Calculated properties

* TlCuHfSe3 (Cmcm): r²SCAN lattice constant a 3.849 Å, lattice constant b 14.69 Å, lattice constant c 10.15 Å [experiment: a = 3.831, b = 14.409, c = 10.124 Å (single crystal, single-crystal X-ray diffraction, on the paper's own axes)]
* α-cristobalite GeO<sub>2</sub> (P4<sub>1</sub>2<sub>1</sub>2, #92): GGA-PBEsol lattice constant a 4.983 Å, lattice constant c 7.190 Å [experiment: a = 4.99, c = 7.06 Å (α-cristobalite type)]
* Cu<sub>3</sub>AlTe<sub>4</sub> (I-42m, #121): r²SCAN lattice constant a 5.907 Å, lattice constant c 11.99 Å, density 5.777 g/cm³, mean distance to the nearest neighbour 2.559 Å, mean distance from Cu to its 4 nearest neighbours 2.551 Å
* IrCoPt (I4mm), Au substituting for Ir, 1 in 18: r²SCAN (remark: doubtful) lattice constant a 2.703 Å, lattice constant c 11.20 Å, mean distance from the doped site to its 12 nearest neighbours 2.736 Å, change in volume per atom 0.513 %
* WIrRh<sub>3</sub>Ni<sub>3</sub> (P-4m2, #115): r²SCAN (remark: doubtful: the result may have an error that comes from the set-up or the analysis) lattice constant a 3.711 Å
* NbW<sub>3</sub>S<sub>3</sub>Se<sub>5</sub> (P3m1, #156): r2SCAN+rVV10 lattice constant a 3.294 Å, lattice constant c 25.52 Å
* CaWO<sub>4</sub> (C2/c, #15), Zr<sub>Ca</sub> center, 1 of 4 replaced: r²SCAN lattice constant a 7.548 Å, lattice constant b 11.02 Å, lattice constant c 5.267 Å, mean distance from the doped site to its 8 nearest neighbours 2.247 Å, change in volume per atom -7.035 %
* GaAl2P3 (P3m1): r²SCAN lattice constant a 3.865 Å, lattice constant c 9.463 Å
* In<sub>5</sub>P<sub>2</sub>As<sub>3</sub> (F222, #22): r²SCAN lattice constant a 6.027 Å, lattice constant b 6.027 Å, lattice constant c 30.14 Å
* Ta<sub>4</sub>Nb<sub>2</sub>C<sub>3</sub> (P31m, #157): r²SCAN lattice constant a 5.401 Å, lattice constant c 4.954 Å
* LaY<sub>2</sub>Ni<sub>4</sub>Zn<sub>2</sub> (C2/m, #12): r²SCAN lattice constant a 9.740 Å, lattice constant b 4.148 Å, lattice constant c 8.137 Å
* In<sub>3</sub>Al<sub>3</sub>As<sub>2</sub>Sb<sub>4</sub> (Cm, #8), Te<sub>Sb</sub> center (site 4 of 4), with 6.25% tellurium: r²SCAN lattice constant a 19.19 Å, lattice constant b 4.388 Å, lattice constant c 8.811 Å, mean distance from the doped site to its 4 nearest neighbours 2.833 Å, change in volume per atom 0.513 %
* RbF2 (I4/mmm), Cs substituting for Rb, 1 in 8: r²SCAN lattice constant a 3.927 Å, lattice constant c 7.332 Å, mean distance from the doped site to its 10 nearest neighbours 2.887 Å, change in volume per atom 0.807 %
* Ba<sub>2</sub>LaTaO<sub>6</sub> (R-3, #148), Y<sub>Ba</sub> center, 1 of 8 replaced: r²SCAN lattice constant a 6.136 Å, lattice constant c 14.69 Å, mean distance from the doped site to its 3 nearest neighbours 2.365 Å, change in volume per atom -1.409 %
* C15 NbCr<sub>2</sub> (Fd-3m, #227), Zr<sub>Nb</sub> center, 1 of 8 replaced: r²SCAN lattice constant a 6.937 Å, mean distance from the doped site to its 16 nearest neighbours 2.923 Å, change in volume per atom 1.032 %
* Pb<sub>6</sub>SnTe<sub>7</sub> (R-3, #148): r²SCAN lattice constant a 12.18 Å, lattice constant c 11.34 Å
* Zn<sub>2</sub>Mo<sub>3</sub>O<sub>8</sub> (P6<sub>3</sub>mc, #186), Cr<sub>Zn</sub> center (4-fold site), 1 of 4 replaced: r²SCAN (remark: doubtful: this method may have relaxed the cell to another structure than the given one) lattice constant a 5.758 Å, lattice constant c 10.34 Å, mean distance from the doped site to its 4 nearest neighbours 1.868 Å, change in volume per atom -0.250 %
* TiIrCoAl (F-43m), Mn substituting for Ir, 1 in 8: r²SCAN (remark: doubtful) lattice constant a 5.967 Å, mean distance from the doped site to its 8 nearest neighbours 2.527 Å, change in volume per atom -1.236 %
* D024 TiPd<sub>3</sub> (P6<sub>3</sub>/mmc, #194), As<sub>Ti</sub> center (site 2 of 2), 1 of 12 replaced: r²SCAN lattice constant a 5.516 Å, lattice constant c 8.983 Å, mean distance from the doped site to its 12 nearest neighbours 2.788 Å, change in volume per atom 0.253 %
* monoclinic AlNbO<sub>4</sub> (C2/m, #12): r²SCAN lattice constant a 12.13 Å, lattice constant b 3.767 Å, lattice constant c 6.482 Å, β of the conventional cell 107.8 ° [experiment: a = 12.156, b = 3.735, c = 6.489 Å (X-ray powder diffraction, on the paper's own axes)]
* Pt<sub>7</sub>Ag<sub>5</sub> (P2/m, #10): r²SCAN lattice constant a 6.306 Å, lattice constant b 3.998 Å, lattice constant c 7.992 Å
* ZrCoCu<sub>4</sub> (F-43m, #216): r²SCAN lattice constant a 6.829 Å
* Ba<sub>2</sub>CaAu (P4/mmm, #123): r²SCAN lattice constant a 4.040 Å, lattice constant c 10.47 Å
* Sc4AsSe3 (Cmmm): r²SCAN lattice constant a 7.771 Å, lattice constant b 10.96 Å, lattice constant c 3.864 Å, density 4.961 g/cm³, mean distance to the nearest neighbour 2.699 Å, mean distance from Se to its 6 nearest neighbours 2.767 Å